Calculated properties

In experiments on YVO4 (I41/amd), the volume is 13.28 Å³/atom (diffraction). With MACE-MPA-0 (machine-learned potential), we obtain for wakefieldite (YVO4) a volume of 13.9 A^3/atom. With BLYP, we obtain for NaSrSbCl6 (P312) a volume of 30.8 A^3/atom. With PBEsol, we obtain for SrCaMgPAs (Cmc21) ((100) in-plane biaxial strain of +3.6%) a volume of 26.7 A^3/atom. Calculations on RhC6N6H3 (P-31m) ((0001) in-plane biaxial strain of -1.2%) with PBEsol yield a volume of 13.6 A^3/atom. With MACE-MPA-0 (machine-learned potential), we obtain for Y2PdZnO6 (R-3) a volume of 12.3 A^3/atom. Calculations on ScBN2 (P3m1) with rMS-RPBEl yield a volume of 10.5 A^3/atom. Calculations on RbICl6 (R-3m) with PBEsol (remark: doubtful: two programs disagree under PBEsol) yield a volume of 30.6 A^3/atom. Calculations on AgAuNiSn (P3m1) (pressurized to 2.5 GPa) with MACE-MPA-0 (machine-learned potential) yield a volume of 17.8 A^3/atom. Calculations on ZnAlInS2Te2 (C2) with PBEsol yield a volume of 26.8 A^3/atom. With vdW-DF2, we obtain for Pb3CdSSe3 (P4mm) (-0.5% biaxial strain in the (001) plane) a volume of 30.3 A^3/atom. Calculations on ordered Al0.5Ga0.5 (R-3m) with AM05 yield a volume of 16.6 A^3/atom. In the lab, unstrained CdTe (F-43m) shows a volume of 34.01 Å³/atom (diffraction). With HSE06, we obtain for rock-salt CdTe (Fm-3m) (-0.75% biaxial strain in the (110) plane) a volume of 27.8 A^3/atom. With MACE-MPA-0 (machine-learned potential), we obtain for Rh5Ge (C2/m) a volume of 14.1 A^3/atom. As measured, CoIn2 (Fddd) at ambient pressure has a volume of 18.46 Å³/atom (diffraction). Calculations on CoIn2 (P6222) (pressurized to 7.5 GPa) with PBEsol yield a volume of 16.6 A^3/atom. With r2SCAN, we obtain for SnSi3 (Pmmn) a volume of 23.4 A^3/atom. Calculations on ordered Ti0.25Zr0.75Co (Pmmm) with EAM (force field) (remark: doubtful: it relaxed to a cell whose proportions differ from the given one's by over 8%) yield a volume of 15.6 A^3/atom. With PBEsol, we obtain for CoAuAgIn (I-4m2) a volume of 16.0 A^3/atom. Experiment gives unstrained YSi2 (P6/mmm) a volume of 17.53 Å³/atom (diffraction). Calculations on ThSi2-type YSi2 (I41/amd) (+1.2% biaxial strain in the (001) plane) with HSE06 yield a volume of 19.2 A^3/atom. With r2SCAN+SOC, we obtain for Li5Ir6Al (Immm) a volume of 12.1 A^3/atom. With PBEsol, we obtain for CdHg3S4 (Fmm2) a volume of 25.3 A^3/atom. With HSE06, we obtain for Ba3Mg4Zn2Sb6 (P31m) (uniaxially strained by -1.6% along [11-20]) a volume of 31.1 A^3/atom. Experimentally, unstrained USi2 (P6/mmm) has a volume of 20.08 Å³/atom (diffraction). Calculations on beta-USi2 (P6/mmm) ((10-10) in-plane biaxial strain of +3%) with HSE06 yield a volume of 18.9 A^3/atom. As measured, unstrained C14H14N4O6 (P-1) has a volume of 8.87 Å³/atom (100 K, diffraction). With HSE06+D3, we obtain for C14H14N4O6 (P-1) (+1.2% uniaxial strain along [010]) a volume of 9.0 A^3/atom. With PBEsol, we obtain for ScTiNi (Pnma) a volume of 16.3 A^3/atom. With PBEsol, we obtain for Cu7Cd (Fm-3m) a volume of 12.3 A^3/atom. With rVV10, we obtain for C6H2Br4 (P21/c) a volume of 17.2 A^3/atom. Calculations on Ta3Tl2S6 (R32) with PET-MAD-S 1.6 (machine-learned potential) yield a volume of 22.0 A^3/atom. With PBEsol, we obtain for Mn2Co2Pd2GaAl (P-4m2) a volume of 12.8 A^3/atom. Calculations on SnGe4SiN8 (I-4) with PBEsol yield a volume of 11.6 A^3/atom. With r2SCAN, we obtain for ScPt6Ag (P4/mmm) ((001) in-plane biaxial strain of +1.6%) a volume of 15.9 A^3/atom. Calculations on Na3Mn2AsO6 (C2/m) with r2SCAN yield a volume of 11.0 A^3/atom. Calculations on IrPd2Ge4 (P-1) (uniaxially strained by +1% along [001]) with PET-MAD-S 1.6 (machine-learned potential) yield a volume of 17.0 A^3/atom.